DFT results

- Al2YLaO6 in R32, No. 155, +2.4% [11-20] uniaxial strain: r²SCAN (remark: doubtful: the cells may differ in a second way, such as a distortion that only some of them made, so their differences needn't come from the stated change) reciprocal of the direction-averaged inverse hole effective mass 1.094 m_e, total energy per atom referenced to zero strain 5.329 meV per atom
- NbSSe in P3m1: PBE+D3(BJ) atomic volume 20.0 Å3/atom
- Ta2S5 in Cmmm, at 4.5 GPa: revTPSS calculated Eg 0.00 eV
- In2YN3 in P-3m1, No. 164: PET-MAD-S 1.6 (machine-learned potential) formation energy -0.65 eV/atom
- WMoSe4 in Pmmn, -4.5% uniaxial strain along [001]: PBE+D3(BJ) lowest q = 0 optical phonon frequency ν_opt (minus sign if imaginary) 27.72 1/cm
- ReMoW2S8 in Cm, No. 8, +1% biaxial strain parallel to (100): GFN1-xTB (tight binding) near-Fermi-level density of states (DOS, window half-width ≈ 0.4 eV) 0.228 states/eV per atom
- CuAu-ordered GaAlN2 in P-4m2: GGA-PBE lowest q = 0 optical phonon frequency ν_opt (minus sign if imaginary) 249.9 1/cm
- B2NAs in C2/m, No. 12: rVV10 atomic volume 11.3 Å3/atom
- Zn3Mg5Se8 in R3m, No. 160: GGA-PBE calculated density 4.790 g/cm3, ⟨dNN⟩ 2.726 Å, lattice parameter a 3.839 Å, unit cell dimension c 77.35 Å, mean distance d_avg of the 6 nearest atoms from the Se site 2.741 Å
- B5P3As2 in R3m, No. 160: PBE0 calculated Eg 2.39 eV
- AuNi4La in P-6m2, No. 187: MACE-MPA-0 (machine-learned potential) modulus of rigidity (Hill average) 47.65 GPa, polycrystalline Young's modulus (Hill) 126.5 GPa, C11 167.6 GPa, C12 92.05 GPa, C13 90.68 GPa, C33 226.6 GPa
- AlRuLa2O6 in I4/m, No. 87: GGA-PBE (remark: without LO-TO splitting) highest optical phonon frequency at Γ 723 1/cm
- Ta2Gd2EuO9 in I4/mmm, No. 139: PBE+U atomic volume 14.0 Å3/atom
- B4 zinc(II) oxide, +3% [0001] uniaxial strain: LDA atomic volume 11.4 Å3/atom [measured: unstrained ZnO (P63mc): volume 11.90 Å³/atom (298 K, diffraction)]
- nickel disilicide in Fm-3m, No. 225: GGA-PBE lowest q = 0 optical phonon frequency ν_opt (minus sign if imaginary) 303.8 1/cm
- Al12MoNbTi2 in Pmmm, No. 47: GGA-PBEsol calculated Eg 0.00 eV